{"formula": "corundum-type In2O3", "sg": "R-3c", "case": "(0001) surface, 7.3 Å film", "xc": "PBEsol", "E_vac − E_VBM [eV]": 6.8, "observed": "In2O3 (Ia-3): ionisation energy = 8.15 eV"}
{"formula": "tetragonal WO3", "sg": "P4/ncc", "case": "(100) surface, 10.5 Å film", "xc": "PBE", "E_vac − E_VBM [eV]": 8.4}
{"formula": "rock-salt NaBr", "sg": "Fm-3m", "case": "(001) surface, 6.0 Å film", "xc": "LDA+SOC", "E_vac − E_VBM [eV]": 6.6}
{"formula": "MgS2", "sg": "R-3m", "case": "(11-20) surface plane, t_film = 9.8 Å", "xc": "PBEsol", "E_vac − E_VBM [eV]": 5.0}
{"formula": "In2NP", "sg": "R3m", "case": "(11-20) surface plane, t_film = 3.8 Å", "xc": "PBEsol", "E_vac − E_VBM [eV]": 5.4}
{"formula": "zinc-blende ZnS", "sg": "F-43m", "case": "(110) surface, 7.6 Å film", "xc": "PBE+D3(BJ)", "E_vac − E_VBM [eV]": 6.1, "observed": "ionisation energy = 7.5 eV ((110) face, photoemission)"}
{"formula": "ordered Sn0.75Ge0.25", "sg": "P3m1", "case": "(11-20) surface plane, H-terminated 4.5 Å slab", "xc": "LDA", "E_vac − E_VBM [eV]": 5.5}
{"formula": "alpha-Ga2O3", "case": "(0001) surface plane, t_film = 6.7 Å", "xc": "PBEsol", "E_vac − E_VBM [eV]": 7.2}
{"formula": "AsSbBrCl2I3", "case": "sheet", "xc": "r2SCAN", "remark": "doubtful", "E_vac − E_VBM [eV]": 7.0}
{"formula": "GaAlP2", "case": "(11-20) film, about 8 Å thick ({110} on the underlying cubic axes), with N for the outermost P", "xc": "PBEsol", "E_vac − E_VBM [eV]": 5.0}
{"formula": "CaGe2", "sg": "P6_3mc", "case": "(11-20) surface plane, t_film = 8.0 Å", "xc": "PBE+D3(BJ)", "E_vac − E_VBM [eV]": 4.1}
{"formula": "BiSbSeTe2", "sg": "R3m", "case": "sheet, number of layers: 1", "xc": "LDA", "remark": "doubtful", "E_vac − E_VBM [eV]": 5.3}